Computed values

## BaReAsO7 (space group P21)
DFT (r2SCAN) results
volume: 16 Å³/atom

## Cs2GeTe3 (space group C2/m)
hybrid DFT (HSE06) results
volume: 48 Å³/atom

## PbMgGa2O4(OH)4 (space group P-1)
HSE06+D3 results
volume: 9 Å³/atom

## Na2Zr6Ta3C6O6 (space group C2/m)
DFT (r2SCAN) results
volume: 13 Å³/atom

## Mn6ZnB6 (space group Cmmm)
DFT-PBEsol results
volume: 8 Å³/atom

## PdHf8Ge4Te8 (space group R3m)
DFT (r2SCAN) results
volume: 26 Å³/atom

## Y6ScZr3Pt6 (space group P312)
DFT (r2SCAN) results
volume: 22 Å³/atom

## Pt5In3 (space group Cmmm)
DFT (r2SCAN) results
volume: 17 Å³/atom

## HfFeSi (space group P-62m)
DFT (r2SCAN) results
volume: 15 Å³/atom

## Ba3Cu3AuSi2 (space group P-62m)
DFT (r2SCAN) results
volume: 26 Å³/atom

## Ta3ZnN (space group Cmcm)
DFT (r2SCAN) results
volume: 14 Å³/atom

## PdZr8As3Te9 (space group R-3m)
DFT (r2SCAN) results
volume: 26 Å³/atom

## Zn15Co16TiS32 (space group P-4)
DFT (r2SCAN) results
volume: 19 Å³/atom

## Ba16CuAl6TaSb8S40 (space group Cm)
HSEsol results
volume: 26 Å³/atom

## Bi17Se2 (space group R-3m)
r2SCAN+rVV10 results
volume: 34 Å³/atom

## BaBiO3 (space group Pm)
DFT (r2SCAN) results
volume: 17 Å³/atom
observed: BaBiO3 (C2/m): volume = 16.51 Å³/atom (diffraction)

## Sc2ZrPb3B4 (space group P-6m2)
DFT (r2SCAN) results
volume: 17 Å³/atom

## Ba2ThAs2Se (space group P-3m1)
r2SCAN+rVV10 results
volume: 33 Å³/atom

## Zr5CN4 (space group R-3m)
DFT (LDA) results
volume: 12 Å³/atom

## Mo2AlGe2 (space group P4/mbm)
DFT (r2SCAN) results
volume: 15 Å³/atom

## La3Nd4Al8ThO24 (space group R32)
DFT (r2SCAN) results
volume: 11 Å³/atom

## MgB16N16 (space group R3m)
DFT (r2SCAN) results
volume: 6 Å³/atom

## Cu2NiAl (space group Pmma)
DFT (r2SCAN) results
volume: 12 Å³/atom

## Sc2BiO (space group P4/nmm)
r2SCAN+rVV10 results
volume: 19 Å³/atom